Simulation summary

hybrid DFT (HSE06) predicts that CuAuNiSn2 in P3m1, No. 156 has a D(E) averaged from about 0.2 eV below to about 0.2 eV above EF of 0.235 states/eV per atom.
DFT (PBEsol) predicts that Zr2MnSi2 in C2/m, No. 12 has a D(E) averaged from about 0.2 eV below to about 0.2 eV above EF of 0.788 states/eV per atom, a GH of 92.51 GPa, a VRH-averaged elastic modulus E of 234.2 GPa, a Poisson's ratio νH in the Hill approximation of 0.266, a polycrystalline longitudinal sound velocity of 6.879 km s⁻¹ and an aggregate shear-wave velocity VS of 3.886 km s⁻¹.
DFT (PBEsol) predicts that ZrSi2-type hafnium digermanide (+1% strain applied along the [001] axis) has a D(E) averaged from about 0.2 eV below to about 0.2 eV above EF of 0.279 states/eV per atom, an elastic strain energy of 0.924 meV per atom and a stress along the uniaxial loading direction (positive for tension) of 1.651 GPa.
DFT (r2SCAN) gives PtPdNi2SiGe3 in Pm, No. 6 (-1.6% strain applied along the [001] axis) a D(E) averaged from about 0.2 eV below to about 0.2 eV above EF of 0.298 states/eV per atom, an elastic strain energy of 1.748 meV per atom and a stress along the uniaxial loading direction (positive for tension) of -2.436 GPa.
MS-B86bl predicts that NbSnS4 in P2/m, No. 10 has a D(E) averaged from about 0.2 eV below to about 0.2 eV above EF of 0.454 states/eV per atom.
HSEsol predicts that GdCu2 in Imma, No. 74 ((001) biaxial strain, ε = +1.5%) has a D(E) averaged from about 0.2 eV below to about 0.2 eV above EF of 0.532 states/eV per atom, a spin polarization P close to the Fermi level of 7.72 % and a largest local spin magnetic moment μ_spin of 7.181 μ_B.
DFT (PBEsol) predicts that LaCu2As2 in P-3m1 has a D(E) averaged from about 0.2 eV below to about 0.2 eV above EF of 0.562 states/eV per atom.
DFT (r2SCAN) gives TiNbCo4 in F-43m, No. 216 a D(E) averaged from about 0.2 eV below to about 0.2 eV above EF of 1.459 states/eV per atom.
revTPSS predicts that In2Te in Fmm2 (+5.4% shear strain between [100] and [010]) has a D(E) averaged from about 0.2 eV below to about 0.2 eV above EF of 0.330 states/eV per atom and a ⟨vF⟩ of 7.057 10⁵ m/s.
r²SCAN+SOC predicts that ScHfAu4Si2 in Amm2, No. 38 ((001) biaxial strain, ε = -1.6%) has a D(E) averaged from about 0.2 eV below to about 0.2 eV above EF of 0.253 states/eV per atom.
vdW-DF-C09 predicts that TiMo5Ir2 in P-4m2, No. 115 (+3% strain applied along the [100] axis) has a D(E) averaged from about 0.2 eV below to about 0.2 eV above EF of 1.063 states/eV per atom.
PBEsol+D3(BJ) gives Au6CdAs in Pmm2, No. 25 a D(E) averaged from about 0.2 eV below to about 0.2 eV above EF of 0.277 states/eV per atom.
rSCAN predicts that Sn5Ge2C3 in R3m has a D(E) averaged from about 0.2 eV below to about 0.2 eV above EF of 0.194 states/eV per atom.
DFT (PBEsol) gives V6RuCo in Pm-3, No. 200 (+1% strain applied along the [001] axis) a D(E) averaged from about 0.2 eV below to about 0.2 eV above EF of 0.883 states/eV per atom, an elastic strain energy of 1.308 meV per atom and a stress along the uniaxial loading direction (positive for tension) of 3.483 GPa.
DFT (PBEsol) predicts that Ta4IrCu3 in Pmmm, No. 47 (+0.75% strain applied along the [010] axis) has a D(E) averaged from about 0.2 eV below to about 0.2 eV above EF of 0.732 states/eV per atom, an elastic strain energy of 0.237 meV per atom and a stress along the uniaxial loading direction (positive for tension) of 0.788 GPa.
LAK predicts that ordered Zr0.25Ti0.75Si0.75Ge0.25 in Pm, No. 6 has a D(E) averaged from about 0.2 eV below to about 0.2 eV above EF of 0.345 states/eV per atom.
HSE06+D3(BJ) predicts that W2TiS2Se4 in P3m1, No. 156 (-3.6% strain applied along the [11-20] axis) has a D(E) averaged from about 0.2 eV below to about 0.2 eV above EF of 0.089 states/eV per atom.
AM05 predicts that Pd3Au2Ga2 in C2/m, No. 12 (-3% strain applied along the [001] axis) (remark: doubtful: the cells may differ in a second way, such as a distortion that only some of them made, so their differences needn't come from the stated change) has a D(E) averaged from about 0.2 eV below to about 0.2 eV above EF of 0.350 states/eV per atom.
rSCAN gives KAsTe3 in Immm, No. 71 a D(E) averaged from about 0.2 eV below to about 0.2 eV above EF of 0.451 states/eV per atom.
DFT (r2SCAN) gives Nb3Au2 in I4/mmm, No. 139 ((001) biaxial strain, ε = +0.5%) a D(E) averaged from about 0.2 eV below to about 0.2 eV above EF of 0.646 states/eV per atom, an elastic strain energy of 0.694 meV per atom and a direction-averaged in-plane stress σip (positive for tension) of 1.415 GPa.
DFT (LDA) gives Nb5MnAu4 in P4/mmm, No. 123 a D(E) averaged from about 0.2 eV below to about 0.2 eV above EF of 0.953 states/eV per atom.
optB88-vdW predicts that Hf4CuAl in P4/mmm, No. 123 (in the unit cell of Ti4CuAl) has a D(E) averaged from about 0.2 eV below to about 0.2 eV above EF of 0.651 states/eV per atom.
DFT (r2SCAN) predicts that Nb6GaSn in Pm-3, No. 200 (in the unit cell of Nb6AlGa) has a D(E) averaged from about 0.2 eV below to about 0.2 eV above EF of 1.374 states/eV per atom.
hybrid DFT (HSE06) predicts that Cu3Se2 in R32, No. 155 ((0001) biaxial strain, ε = +2.4%) has a D(E) averaged from about 0.2 eV below to about 0.2 eV above EF of 0.518 states/eV per atom.
DFT (PBEsol) gives Nb4Al3 in I4/mmm, No. 139 (+3% (001) biaxial strain, out-of-plane dimension fixed) a D(E) averaged from about 0.2 eV below to about 0.2 eV above EF of 0.951 states/eV per atom, an elastic strain energy of 28.68 meV per atom and a direction-averaged in-plane stress σip (positive for tension) of 8.918 GPa.
DFT (PBEsol) predicts that CsTiS2 in R3m, No. 160 (remark: doubtful) has a D(E) averaged from about 0.2 eV below to about 0.2 eV above EF of 0.667 states/eV per atom and a ⟨vF⟩ of 2.729 10⁵ m/s.
mBEEF gives Pd2Se3 in R-3m, No. 166 a D(E) averaged from about 0.2 eV below to about 0.2 eV above EF of 0.521 states/eV per atom.
rVV10 gives UCu2Si2 in P4/nmm, No. 129 a D(E) averaged from about 0.2 eV below to about 0.2 eV above EF of 1.106 states/eV per atom, a spin polarization P close to the Fermi level of 70.32 % and a largest local spin magnetic moment μ_spin of 1.929 μ_B. In the lab, UCu2Si2 (I4/mmm) shows an ordered moment of 2 μB (for U, neutron powder diffraction).
DFT (r2SCAN) predicts that TlCuO2 in P6_3/mmc, No. 194 ((0001) biaxial strain, ε = -1.5%) (remark: doubtful: the average over energy may be far from the value at the Fermi level itself, and can even change the other way) has a D(E) averaged from about 0.2 eV below to about 0.2 eV above EF of 0.433 states/eV per atom.
r²SCAN-L gives Zr4AlSiC2 in P-6m2, No. 187 (in the unit cell of Zr4GaSiC2) a D(E) averaged from about 0.2 eV below to about 0.2 eV above EF of 0.393 states/eV per atom.
DFT (LDA) gives Co2Ni2AgAl5 in P2/m, No. 10 (in the unit cell of Co2Ni2CuAl5) a D(E) averaged from about 0.2 eV below to about 0.2 eV above EF of 0.521 states/eV per atom and a largest local spin magnetic moment μ_spin of 0.001 μ_B.
DFT (PBEsol) predicts that KRhF6 in R-3, No. 148 ((10-10) biaxial strain, ε = -1%) has a D(E) averaged from about 0.2 eV below to about 0.2 eV above EF of 0.824 states/eV per atom, a spin polarization P close to the Fermi level of -99.98 %, a largest local spin magnetic moment μ_spin of 1.160 μ_B, an elastic strain energy of 0.750 meV per atom and a direction-averaged in-plane stress σip (positive for tension) of -0.369 GPa.